{"compound": "BaAu2BAs", "space_group": "I4mm, tetragonal", "method": "DFT-PBEsol", "lowest optical-branch frequency at the BZ center (negative for an imaginary mode) [cm⁻¹]": 29.59}
{"compound": "CsRbCa2Sb2", "space_group": "P4mm, tetragonal", "method": "DFT-PBEsol", "remark": "doubtful", "effective mass of electrons [m_0]": 0.59}
{"compound": "MgTe", "space_group": "P3m1", "expt.": "MgTe (P63mc): volume 32.42 Å³/atom (diffraction)", "method": "DFT-r2SCAN", "atomic volume [Å³/atom]": 33.8}
{"compound": "In2Al2AsSb3", "space_group": "Pmm2, orthorhombic", "method": "PET-OMAD-S (machine-learned potential)", "ΘD (elastic) [K]": 232.8}